Compound	Space group	System	Theory	Remark	Theoretical energy band gap [eV]	measured
InLaAu<sub>2</sub>Zn<sub>2</sub>	C2/m, #12	-	PBEsol	doubtful: it relaxed to a cell whose proportions differ from the given one's by over 8%	0.00	-
TbPtC<sub>2</sub>	Amm2, #38	uniaxially strained by +1% along [100]	r2SCAN	-	0.00	-
InGa3Al4N8	P3m1	+2.25% uniaxial strain along [0001]	HSE06	-	2.38	-
MnFeIr2Co2Pb2	P-4m2	-	PBEsol+DMFT	-	0.00	-
Au<sub>2</sub>SnSb<sub>2</sub>	R-3m, #166	(0001) in-plane biaxial strain of +3%, no out-of-plane cell relaxation	HSE06	-	0.00	-
PbC<sub>2</sub>O<sub>4</sub>	C2/c, #15	in the SnC<sub>2</sub>O<sub>4</sub> lattice	HSE06	-	4.34	-
Tl<sub>2</sub>MnSnTe<sub>4</sub>	I-42m, #121	-	PBEsol	doubtful: the gap is so narrow that the bands may be crossed or inverted	0.14	-
HgPbSe	P3m1	-	HSE06	-	0.00	-
B<sub>4</sub>NP<sub>2</sub>As	P3m1, #156	at 5 GPa	SG4	-	0.00	-
Pb<sub>5</sub>CdSe<sub>3</sub>Te<sub>3</sub>	P3m1, #156	biaxial ε<sub>∥</sub> = -1.5%, (11-20) plane	HLE17	-	1.16	-
Ga<sub>2</sub>SSe<sub>2</sub>	Cc, #9	-	HSE06	-	2.64	-
TiRh<sub>7</sub>	Fm-3m, #225	(110) in-plane biaxial strain of +2%, no out-of-plane cell relaxation	WC	-	0.00	-
Pb<sub>2</sub>ZnO<sub>2</sub>Cl<sub>2</sub>	C2/m, #12	-	HSE06	-	3.53	-
delafossite CuScO<sub>2</sub>	R-3m, #166	-	PBEsol+U	-	3.06	optical gap 3.88 eV (3-layer polytype, powder, UV-vis absorption spectra)
Nb<sub>5</sub>Te<sub>4</sub>	I4/m, #87	(001) in-plane biaxial strain of +1%, no out-of-plane cell relaxation	SOGGA11	-	0.00	-
SrMnWO6	P312	-	DSH	-	4.47	-